Simulation summary

- TiMo3N2 (Imm2), -1% isotropic strain within the (001) plane: DFT-PBE mean atomic volume 11.9 Å³/atom
- CuCNO (R3m): DFT-PBEsol formation enthalpy -0.12 eV atom⁻¹
- Mg2SnSiN4 (I-4), +4.5% biaxial strain in the (001) plane: DFT-PBEsol strain energy per atom 18.33 meV/atom, avg. in-plane stress (+ = tension) 5.114 GPa
- MgZnO2 (P3m1): DFT-PBE mean atomic volume 12.3 Å³/atom
- Pt (Fm-3m), at 4 GPa: DFT-r2SCAN unit cell dimension a 3.925 Å, density 21.43 g/cc, mean distance to the closest neighbouring atom 2.776 Å, min. Pt–1NN distance 2.776 Å, maximum first-shell bond length around platinum 2.776 Å, dilatation ΔV/V -1.401 % [expt.: Pt (cubic, Fm-3m) at ambient pressure: density = 21.5 g/cm³ (298 K); Pt (face-centered cubic, Fm-3m) at ambient pressure: a = 3.923 Å]
- LaYAl2O6 (I-42m), -4.5% uniaxial deformation along [001]: DFT-PBEsol ⟨ε⊥⟩ 1.508 %
- carobbiite (KF), uniaxially strained by +2% along [001], zero transverse strain: PBE+D3(BJ) theoretical min. direct gap 6.060 eV [expt.: unstrained KF (NaCl structure, Fm-3m): band gap = 11.0 eV (approximate value)]
- CsSi (I4_1/acd), +0.75% isotropic strain within the (100) plane: MACE-MPA-0 (machine-learned potential) mean atomic volume 39.7 Å³/atom [expt.: unstrained CsSi (P-43n): volume = 38.53 Å³/atom (293 K, diffraction)]
- GaInO3 (R-3c): DFT-PBE formation enthalpy -1.53 eV atom⁻¹
- ordered Zn0.5Cd0.5Se0.5Te0.5 (P3m1), -1% isotropic strain within the (11-20) plane: DFT-PBEsol strain energy per atom 1.596 meV/atom, avg. in-plane stress (+ = tension) -0.815 GPa
- KTaO2S (P4/mmm): DFT-HSE06 theoretical band gap 1.29 eV
- ordered Ge1.5Si1.5N4 (P-6), +2.4% isotropic strain within the (0001) plane: DFT-PBEsol strain energy per atom 18.65 meV/atom, avg. in-plane stress (+ = tension) 10.66 GPa
- WMoSe4, sheet, +2% biaxial strain in its plane: GFN1-xTB (tight binding) strain energy per atom 8.329 meV/atom, average in-plane stress (tensile positive) 2.019 N/m
- Au2In6Sn (P-3m1), +1.2% isotropic strain within the (0001) plane: DFT-r2SCAN (remark: doubtful) DOS within ~0.4 eV of EF 0.316 states/eV per atom, strain energy per atom 2.544 meV/atom
- SrPd2As2 (I4/mmm), P = 2 GPa: DFT-r2SCAN (remark: without LO-TO splitting) top zone-centre optical mode 214 cm^-1
- Ti4AlN3 (P63/mmc), -1.6% biaxial strain in the (0001) plane: DFT-PBEsol unit cell dimension a 2.918 Å, lattice parameter c 23.47 Å, density 4.998 g/cc, mean distance to the closest neighbouring atom 2.152 Å, min. Ti–1NN distance 2.036 Å, maximum first-shell bond length around titanium 2.105 Å [expt.: unstrained Ti4AlN3 (413 MAX phase, P63/mmc): density = 4.7 g/cm³; unstrained Ti4AlN3 (P63/mmc): a = 2.988 Å (powder, X-ray diffraction)]
- MgZn2O3 (Cm), Cm ordering, 50% unlike pairs: rVV10 (remark: doubtful: it includes the strain energy of another functional's geometry) formation enthalpy -1.99 eV atom⁻¹
- InN: B3PW91 theoretical band gap 0.80 eV [expt.: band gap = 0.7 eV (approximate)]
- HfNbGe4 (F222): DFT-PBE DOS within ~0.2 eV of EF 0.320 states/eV per atom
- CoPtSi2 (P2_1), +1.5% isotropic strain within the (010) plane: DFT-PBEsol DOS within ~0.2 eV of EF 0.394 states/eV per atom, strain energy per atom 3.051 meV/atom, avg. in-plane stress (+ = tension) 2.504 GPa
- InSb, nanosheet: SevenNet-l3i5 (machine-learned potential) formation enthalpy 0.03 eV atom⁻¹
- EuGeN2 (P3m1), +2% isotropic strain within the (0001) plane: DFT-PBEsol lattice strain perpendicular to the (0001) planes -2.162 %
- ordered Si0.5Ge0.5 (I-4m2): DFT-PBEsol formation enthalpy 0.22 eV atom⁻¹
- sudburyite (PdSb), +4.5% (10-10) biaxial strain, out-of-plane dimension fixed: DFT-PBEsol theoretical band gap 0.00 eV [expt.: unstrained PdSb (B8_1, P63/mmc): band gap = 0 eV (a metal, no gap)]